Computed values

Calculations on GaNi2IrB (P4/mmm) with OFR2 yield a formation energy of -0.17 eV atom⁻¹.
With r2SCAN, we obtain for Bi2TeO6 (Ccce) a lattice parameter a of 5.657 Å, a b of 16.18 Å, a c of 5.673 Å, a calculated density of 8.208 g/cm3, a mean NN distance of 2.049 Å and an average nearest-neighbor distance around Te (CN = 4) of 1.837 Å.
With AM05, we obtain for GaAl3Pt4Ge4 (P-43m) a PtAlGe–PtGaGe mixing energy (F-43m endmembers as reference) of 0.242 meV per atom.
Calculations on orthorhombic BaF2 (Pnma) with LDA yield a volume of 16.7 Å³ per atom. In experiments on BaF2 (Fm-3m), the volume is 19.86 Å³/atom (diffraction).
With PBEsol+SOC, we obtain for InRb2CsI6 (R3) (remark: doubtful: it includes the strain energy of another functional's geometry) a formation energy of -1.24 eV atom⁻¹.
With PBEsol, we obtain for Ni6SnPb (Cmmm) a volume of 12.8 Å³ per atom.
With PET-OMat-S (machine-learned potential), we obtain for Al3Ru4Ge (Pmmm) a formation energy of -0.56 eV atom⁻¹.
Calculations on LuBiO2I2 (P4mm) with optB88-vdW yield a minimum optical phonon frequency ω_min at the Γ point (imaginary modes negative) of 44.93 1/cm.
Calculations on Zn2HgCdSe4 (R3m) with r2SCAN+D3(BJ)-ATM yield an electron effective mass of 0.07 m₀.
Calculations on beta-NaFeO2-type MgSiN2 ([100] axis strained uniaxially by -2.4%) with r2SCAN yield a largest N–ligand distance in the first coordination shell of 1.748 Å and a ⟨ε⊥⟩ of 0.632 %.
With PBEsol, we obtain for ErSrMg4 (I-4m2) a net spin moment of 0.40 μB/atom.
With WC, we obtain for CuAl2Mo (Pmmm) (lattice parameters set to MoPt2Cu values) an electronic DOS in a window of about ±0.2 eV centered on the Fermi energy of 0.641 states/eV per atom and a mean magnitude of the group velocity on the Fermi surface of 4.363 10⁵ m/s.
Calculations on AlSr2SbO6 (I4/m) with HSE06 yield a minimum optical phonon frequency ω_min at the Γ point (imaginary modes negative) of 21.31 1/cm.
With HSE06, we obtain for Al3RuMo2 (P63/mmc) (remark: doubtful: it includes the strain energy of another functional's geometry) a formation energy of -0.35 eV atom⁻¹.
With HSE06, we obtain for WO3 (Pm-3m) a lattice parameter a of 3.782 Å, a calculated density of 7.114 g/cm3, a mean NN distance of 1.891 Å, a minimum first-shell distance around O of 1.891 Å and a largest O–ligand distance in the first coordination shell of 1.891 Å. When it is measured, a = 3.772 Å (powder). When WO3 (P21/c) is measured, the density is 7.16 g/cm³ (specific gravity).
With GFN1-xTB (tight binding), we obtain for zincblende BeSe (F-43m) (+2.4% biaxial (111) strain at constant perpendicular cell length) (remark: without LO-TO splitting) a maximum zone-center phonon frequency (no LO-TO splitting) of 534 1/cm. In experiments on BeSe (F-43m), the highest zone-centre phonon is 501 cm⁻¹ (film, Raman scattering).
With rigid-ion Morse (force field), we obtain for BaCu2O2 (I41/amd) (remark: doubtful: it relaxed to a cell whose proportions differ from the given one's by over 8%) a volume of 16.1 Å³ per atom. When it is measured, the volume is 16.48 Å³/atom (diffraction).
Calculations on Ca2SiF8 (C2/m) (lattice parameters set to Sr2SiF8 values) with r2SCAN yield a minimum optical phonon frequency ω_min at the Γ point (imaginary modes negative) of 93.02 1/cm, an average ε∞ of 1.981 and an isotropically averaged refractive index n(λ → ∞) of 1.408.
With PBEsol, we obtain for MnCo3Ga4 (P4/mmm) an elastic stiffness constant C13 of 156.2 GPa, an elastic stiffness constant C33 of 197.5 GPa, an elastic stiffness constant C44 of 120.0 GPa, a largest atomic spin magnetic moment of 2.365 μ_B, a Voigt-Reuss-Hill Poisson ratio ν_VRH of 0.306 and a longitudinal wave speed cL in a polycrystal of 5.627 km/s.
With r2SCAN+D3(BJ)-ATM, we obtain for Al3InPAs3 (Pmm2) ([010] axis strained uniaxially by -3%) an elastic strain energy of 7.703 meV per atom and a uniaxial stress (+ tensile, − compressive) of -3.574 GPa.
Calculations on Pd3V (Pm-3m) (+2.4% biaxial (111) strain at constant perpendicular cell length) with r2SCAN (remark: not the ground state) yield a net spin moment of 0.42 μB/atom.
Calculations on ScHfAu4 (P4/mmm) with PBEsol yield a bulk modulus B0 of 159 GPa.
Calculations on CBrN (Pmmn) (P = 4 GPa) with PET-OMat-S+D3(BJ) (machine-learned potential) (remark: without LO-TO splitting) yield a maximum zone-center phonon frequency (no LO-TO splitting) of 2235 1/cm. Experiment gives CBrN (Pmmn) at ambient pressure a highest zone-centre phonon of 2190 cm⁻¹ (polycrystal, 78 K, Raman).
Calculations on SrBe2P2 (P-3m1) with HSE06 yield a calculated VBM–CBM gap of 1.29 eV.
With PBEsol, we obtain for InAl2P2N (P3m1) a shear modulus (VRH average) of 44.68 GPa, a Young's modulus E in the Hill approximation of 116.0 GPa, an elastic stiffness constant C11 of 164.7 GPa, an elastic stiffness constant C12 of 63.53 GPa, an elastic stiffness constant C13 of 54.14 GPa and an elastic stiffness constant C33 of 192.1 GPa.
With HSE06, we obtain for Ta2NbRuN4 (Pmm2) a volume of 10.6 Å³ per atom.
With PBEsol, we obtain for YLi2SbTe4 (P2/m) a formation energy of -0.87 eV atom⁻¹.
With r2SCAN-L, we obtain for CaYCu4 (F-43m) a volume of 17.1 Å³ per atom.
With SevenNet-l3i5 (machine-learned potential), we obtain for AlPdZr (Imma) a max. Γ phonon freq. (computed cell) of 441.7 1/cm.
Calculations on BaMg2P2 (I4/mmm) with AFQMC yield a cohesive energy per atom of 3.504 eV atom⁻¹.
With HSE06+D3(BJ), we obtain for Sn2PtPdS8 (P-1) a formation energy of -0.53 eV atom⁻¹.
With LDA+SOC, we obtain for Mo3Ti2Ta (P4/mmm) an electronic DOS in a window of about ±0.2 eV centered on the Fermi energy of 1.503 states/eV per atom.